First-principles data

* orthorhombic La$_{2}$O$_{5}$Ti, +1.6% [100] uniaxial strain: DFT (r2SCAN) calculated band gap 3.82 eV
* BiFe$_{2}$O$_{6}$Ru (space group #146): MACE-MPA-0 (machine-learned potential) bulk elastic modulus 111 GPa
* Hf$_{3}$N$_{5}$V$_{2}$ (space group #166), under biaxial strain of +2% in the (0001) plane: DFT (PBEsol) average DOS within approximately ±0.2 eV of the Fermi level 0.524 states/eV per atom, ΔE vs. the undeformed cell 12.00 meV atom⁻¹, mean in-plane stress (negative in compression) 8.969 GPa
* Ga$_{2}$SSe, sheet, biaxially strained in plane by +4%: PBE+D3 (remark: doubtful) electron affinity 4.29 eV
* Zn4Te3O (space group P-43m): PBE+D4 (remark: doubtful) average DOS within approximately ±0.2 eV of the Fermi level 0.132 states/eV per atom
* S$_{2}$Se$_{3}$Te$_{3}$Zr$_{4}$ (space group #156): rVV10 average DOS within approximately ±0.4 eV of the Fermi level 0.520 states/eV per atom, polycrystalline shear modulus in the Voigt-Reuss-Hill approximation 10.08 GPa, Young's modulus (Voigt–Reuss–Hill average) 27.59 GPa, elastic stiffness c11 80.25 GPa, elastic stiffness c12 44.64 GPa, elastic stiffness c13 17.11 GPa
* Cd$_{3}$Mg$_{4}$O$_{7}$ (space group #44): mBJ CBM effective mass 0.40 m0
* S$_{7}$SeV$_{2}$W$_{2}$ (space group #6): optB88-vdW (remark: doubtful: it includes the strain energy of another functional's geometry) ΔE$_{f}$ -0.99 eV per atom
* WMoSe2Te2 (space group Pm), +3.6% shear strain between [100] and [010]: PBE+D3(BJ) average DOS within approximately ±0.4 eV of the Fermi level 0.308 states/eV per atom, ΔE vs. the undeformed cell 5.122 meV atom⁻¹, τ 2.053 GPa
* GdRu4B4 (space group P42/n): PBE+U length of lattice vector a 7.471 Å, cell parameter along the c axis 4.032 Å
* HfO$_{6}$Sr$_{2}$Zr (space group #124): DFT (PBE) atomic volume 14.1 Å3/atom
* Si$_{7}$Sn$_{3}$ (space group #119), +1.5% [001] uniaxial strain: DFT (PBEsol) atomic volume 23.9 Å3/atom
* BaTiO3 (space group Amm2): DFT (PBEsol) calculated minimum direct band gap 2.372 eV [experiment: BaTiO3 (P4mm): smallest direct gap 3.05 eV (298 K, optical absorption)]
* As$_{2}$Br$_{2}$GaTa (space group #6): rev-vdW-DF2 (remark: doubtful: it includes the strain energy of another functional's geometry) ΔE$_{f}$ -0.42 eV per atom
* TiSi2N4 (space group I-42d): DFT (PBEsol) (remark: doubtful: it includes the strain energy of another functional's geometry) ΔE$_{f}$ -1.35 eV per atom
* rock-salt ZnO (space group Fm-3m): vdW-DF-cx bulk elastic modulus 183 GPa [experiment: bulk modulus 194 GPa (powder, 300 K, high-pressure X-ray diffraction)]